| Compound | Space group | System | Theory | Volume [Å3/atom] | experiment |
|---|---|---|---|---|---|
| O6Pb3Se | R-3, #148 | - | r2SCAN+rVV10 | 14.4 | - |
| Ba2ZnSbBi | Cmc21 | - | PBEsol | 36.0 | - |
| CaCl5Ti | C2/c, #15 | - | PBEsol | 26.0 | - |
| CdHg4S2Se4Zn | Cm, #8 | +1.5% (100) biaxial strain | PET-MAD-S 1.6 (machine-learned potential) | 27.4 | - |
| C22H18Cl2N2Pd | P-1, #2 | at 4 GPa | r2SCAN+D3(BJ) | 8.5 | C22H18Cl2N2Pd (P-1) at ambient pressure: volume = 11.11 Å³/atom (200 K, diffraction) |
| Pt6GaSn | Fm-3m | at 12 GPa | OFR2 | 14.8 | - |
| K3MoTe4 | I-43m, #217 | - | r²SCAN | 38.4 | - |
| ordered Sn0.5Ge0.5Pb2 | P-3m1, #164 | at 3 GPa | r²SCAN | 34.7 | - |
| Ba4Ge3O10 | I4/mmm, #139 | - | r²SCAN | 13.2 | - |
| Cl4In2Sn | C2/m, #12 | - | PBEsol | 33.0 | - |
| silver tetrathiophosphate (Ag3PS4) | Pmn21, #31 | uniaxially strained by -3.6% along [010] | PET-OMat-S+D3(BJ) (machine-learned potential) | 20.5 | unstrained Ag3PS4 (Pmn21): volume = 21.32 Å³/atom (diffraction) |
| Hf4N3 | R-3m, #166 | - | PBEsol | 13.0 | - |